* orthorhombic Co2Pd4Si3 in Amm2, ferromagnetic order: r²SCAN net spin moment 0.22 μ_B/atom
* PtNi3Si4 in P4/mmm: PBE atomic volume 12.2 Å3/atom
* hexagonal Fe2Si in P6_3/mmc: revTPSS net spin moment 1.13 μ_B/atom
* orthorhombic AgInO in Cmme: PBE (remark: doubtful: the average over energy may be far from the value at the Fermi level itself, and can even change the other way) DOS near EF (about ±0.4 eV) 0.127 states/eV per atom
* TiO2-II in Pbcn: r²SCAN atomic volume 10.3 Å3/atom [experimental value: TiO2 (P42/mnm): volume = 10.41 Å³/atom (diffraction)]
* Sb2Se2Te in R-3m, +2% biaxial strain in the (0001) plane, other dimensions held: HSE06 calculated minimum direct band gap 0.474 eV
* rhombohedral KIO3, relaxed from R3: PBE+D3 atomic volume 18.4 Å3/atom [experimental value: KIO3 (P1): volume = 17.78 Å³/atom (diffraction)]
* Nb2AsP in Imm2: MACE-MPA-0 (machine-learned potential) Hill shear modulus 99.84 GPa, isotropic Young's modulus in the Voigt–Reuss–Hill (VRH) scheme 256.2 GPa
* tetragonal Ni2HfSi2 in I4/mmm, (001) biaxial strain, ε = +1.6%: PET-OMat-S (machine-learned potential) energy relative to the unstrained structure 2.901 meV per atom, ⟨σ∥⟩ (tension positive) 2.306 GPa
* trigonal LuLaO3 in P3m1: PBEsol hole eff. mass (directional harmonic avg.) 1.139 m_e
* Zr5C3Si2 in C2/m, at 3 GPa: PET-OMAD-S (machine-learned potential) atomic volume 14.9 Å3/atom
* tetragonal Sn3CuO4 in P4mm, pressure: 3 GPa: LDA atomic volume 14.7 Å3/atom